First-principles data

| Compound | Symmetry | Case | experimental value | Functional | Remark | Result |
|---|---|---|---|---|---|---|
| Y3H3I2ClBr3 | Cm, monoclinic | using the Ac3H3I2ClBr3 cell parameters | - | r2SCAN+D3(BJ) | - | mean distance to the nearest neighbour 2.635 Å; mean distance from the Y site to its 3 nearest neighbours 2.398 Å |
| Ga3NPSb | P3m1, trigonal | strained +2.25% in shear between [0001] and [11-20] | - | r2SCAN+D3(BJ) | - | density of states within about 0.2 eV of the Fermi level 0.146 states/eV per atom; energy relative to the unstrained cell 1.116 meV/atom; shear stress 0.816 GPa |
| Ta5NbC6 | P-3m1, trigonal | - | - | r²SCAN | - | phonon-limited resistivity at 300 K 23.1 μΩ cm |
| ZnLuIn | P-62m, hexagonal | - | - | rev-vdW-DF2 | doubtful: the pseudopotential, basis or grid may have caused an error; without LO-TO splitting | highest zone-center phonon 186 cm⁻¹ |
| AgPt2Ta | I4/mmm, tetragonal | - | - | HSEsol | - | lowest optical phonon at the zone centre (negative if imaginary) 121.5 cm⁻¹ |
| ThAgLiRb2O4 | Cm, monoclinic | - | - | r2SCAN+D3(BJ) | - | static dielectric constant 11.3 |
| copper indium selenide | P3m1, trigonal | - | CuInSe2 (I-42d): shear modulus 21.81 GPa (polycrystal, 295 K, from pulse-echo speeds of sound), Poisson's ratio 0.35 (polycrystal, 295 K, from pulse-echo speeds of sound); CuInSe2 (chalcopyrite, I-42d): Young's modulus 68.8 GPa (ultrasound); CuInSe2 (diamond-like, I-42d): longitudinal speed of sound 3.77 km/s (literature experiment), transverse speed of sound 2.1 km/s (literature experiment) | GGA-PBEsol | - | shear modulus (Hill average) 18.58 GPa; Young's modulus (Hill average) 50.49 GPa; energy relative to the I-42d structure 60.80 meV/atom; Poisson's ratio (Hill average) 0.359; longitudinal speed of sound in a polycrystal 3.808 km/s; transverse speed of sound in a polycrystal 1.788 km/s |
| LiZnN | R3m | - | LiZnN (F-43m): volume 9.67 Å³/atom (diffraction) | GGA-PBEsol | - | volume 11.6 Å³ per atom |
| Cu2MgAu | P4/mmm, tetragonal | using the AuAgCu2 cell parameters | - | r²SCAN | - | density of states within about 0.2 eV of the Fermi level 0.306 states/eV per atom; mean Fermi velocity 9.922 10⁵ m/s; Drude plasma energy (mean over directions) 8.365 eV; Drude plasma energy (in the basal plane) 8.461 eV; Drude plasma energy (along c) 8.169 eV; resistivity times mean free path, ρλ (mean over directions) 7.976 10⁻¹⁶ Ω m² |
| AlZr2C MAX phase | - | - | - | AM05 | - | computed band gap 0.00 eV |
| IrPt3Si2 | Cm, monoclinic | - | - | PET-OMat-S (machine-learned potential) | without LO-TO splitting | highest zone-center phonon 369 cm⁻¹ |
| CuIrZr | Cmcm, orthorhombic | - | - | LDA | - | volume 15.7 Å³ per atom |
| Nb4Mo3Pt | Pmmm | +3% biaxial strain in the (001) plane | - | MACE-MPA-0 (machine-learned potential) | - | volume 17.4 Å³ per atom |
| Pd2In5Sr | Immm, orthorhombic | - | - | r²SCAN | - | formation energy -0.56 eV per atom |
| BaAuO2 | P63/mmc | +3.38% shear strain between [0001] and [11-20] | - | HISS | doubtful: the run may have ended in a false, metastable or unconverged electronic or spin state; without LO-TO splitting | highest zone-center phonon 766 cm⁻¹ |
| ZnHgPb2Te4 | Pmm2, orthorhombic | - | - | PET-OMAD-S (machine-learned potential) | doubtful: it relaxed to a cell whose proportions differ from the given one's by over 8% | formation energy -0.14 eV per atom |
| HfNb2TiC4 | P2/m | - | - | vdW-DF | - | volume 11.7 Å³ per atom |
| TiIrRhPb | I-4m2 | - | - | GGA-PBEsol | - | volume 16.0 Å³ per atom |
| AlNiAgTi | F-43m, cubic | - | - | r2SCAN+rVV10 | - | volume 14.3 Å³ per atom |
| TaNb2Mo5 | I4/mmm | -1.5% biaxial strain in the (001) plane | - | rev-vdW-DF2 | - | density of states within about 0.2 eV of the Fermi level 0.546 states/eV per atom; energy relative to the unstrained cell 10.52 meV/atom; mean in-plane stress, positive in tension -7.015 GPa |
| Zr4YO9 | P1, triclinic | at a pressure of 10 GPa | - | PET-OMat-S (machine-learned potential) | - | volume 11.8 Å³ per atom |
| Sc2SbBi | P63/mmc | at 1.5 GPa | - | LDA | - | density of states within about 0.2 eV of the Fermi level 0.243 states/eV per atom |
| ZnBeMgSe3 | P3m1, trigonal | - | - | HSE | - | computed band gap 3.18 eV |
| ilmenite CdSnO3 | R-3 | +0.75% uniaxial strain along [11-20] | - | r²SCAN | - | mean transverse strain -0.269 % |